tetragonal SnZnO2 (No. 99) by PBE+D3(BJ) -> a-axis lattice constant 3.880 Å, c-axis length 4.468 Å, mass per unit volume 5.335 g/cm3, mean nearest-neighbor separation 2.071 Å
monoclinic NbTaLi2O6 (No. 5) by PBEsol -> a-axis lattice constant 5.039 Å, length of lattice vector b 9.595 Å, c-axis length 5.045 Å, mass per unit volume 5.349 g/cm3, mean nearest-neighbor separation 1.979 Å, β (conventional cell) 102.4 deg
tetragonal AlCoRuNb (No. 99), +1% strain applied along the [001] axis by PBEsol -> a-axis lattice constant 3.050 Å, c-axis length 5.868 Å, mass per unit volume 8.517 g/cm3, mean nearest-neighbor separation 2.585 Å, shortest Ru nearest-neighbour distance 2.610 Å, maximum first-shell Ru–neighbour separation r_max 3.050 Å
rhombohedral Al4PAs3 (No. 160), -1.5% (0001) biaxial strain by PBEsol -> a-axis lattice constant 3.918 Å, c-axis length 39.33 Å, mass per unit volume 3.465 g/cm3, mean nearest-neighbor separation 2.406 Å, shortest Al nearest-neighbour distance 2.370 Å, maximum first-shell Al–neighbour separation r_max 2.455 Å
tetragonal zirconium oxide sulfide, -3% strain applied along the [110] axis by PBEsol -> a-axis lattice constant 3.529 Å, c-axis length 6.386 Å, mass per unit volume 5.821 g/cm3, mean nearest-neighbor separation 2.343 Å, shortest O nearest-neighbour distance 2.167 Å, maximum first-shell O–neighbour separation r_max 2.167 Å [lab value: unstrained ZrOS (phase not stated): density = 4.87 g/cm³]
hexagonal Co4SiGe (No. 187) by PBE -> a-axis lattice constant 3.944 Å, c-axis length 4.953 Å, mass per unit volume 8.374 g/cm3, mean nearest-neighbor separation 2.327 Å
monoclinic Ta2ScLaO8 (No. 8) by PBEsol -> a-axis lattice constant 14.96 Å, length of lattice vector b 3.892 Å, c-axis length 5.487 Å, mass per unit volume 7.019 g/cm3, mean nearest-neighbor separation 1.981 Å, β (conventional cell) 93.92 deg
Nb3CN2 (Pmmn) by PBE -> a-axis lattice constant 3.139 Å, length of lattice vector b 4.429 Å, c-axis length 9.473 Å, mass per unit volume 8.038 g/cm3, mean nearest-neighbor separation 2.197 Å, shortest C nearest-neighbour distance 2.185 Å
delta-niobium(III) nitride, at a pressure of 9 GPa by PBEsol -> a-axis lattice constant 4.341 Å, mass per unit volume 8.679 g/cm3, mean nearest-neighbor separation 2.171 Å, mean Nb-site bond distance (CN = 6) 2.171 Å [lab value: NbN (B1 (NaCl), Fm-3m) at ambient pressure: density = 8.43 g/cm³; NbN (δ, NaCl type, Fm-3m) at ambient pressure: a = 4.388 Å (N-deficient, NbN0.88-NbN0.98)]
monoclinic niobium(IV) telluride, at a pressure of 3 GPa by PBE+D3(BJ) -> a-axis lattice constant 14.09 Å, length of lattice vector b 3.560 Å, c-axis length 9.024 Å, mass per unit volume 8.090 g/cm3, mean nearest-neighbor separation 2.725 Å, shortest Te nearest-neighbour distance 2.663 Å [lab value: NbTe2 (C2/m): a = 19.39, b = 3.64, c = 9.38 Å (powder, X-ray diffraction, on the paper's own axes); NbTe2 (monoclinic, distorted octahedral, C2/m) at ambient pressure: density = 7.37 g/cm³]
Fe2Ga (Cmmm), at 3 GPa by PBEsol -> a-axis lattice constant 4.019 Å, length of lattice vector b 6.969 Å, c-axis length 2.490 Å, mass per unit volume 8.637 g/cm3, mean nearest-neighbor separation 2.377 Å, shortest Ga nearest-neighbour distance 2.490 Å
B2 MnAu (Pm-3m), +1.5% biaxial strain in the (111) plane by PBE -> a-axis lattice constant 3.229 Å, mass per unit volume 12.43 g/cm3, mean nearest-neighbor separation 2.753 Å, shortest Mn nearest-neighbour distance 2.753 Å, maximum first-shell Mn–neighbour separation r_max 2.810 Å, strain perpendicular to the (111) plane -0.804 % [lab value: unstrained MnAu (β, CsCl type, Pm-3m): a = 3.255 Å]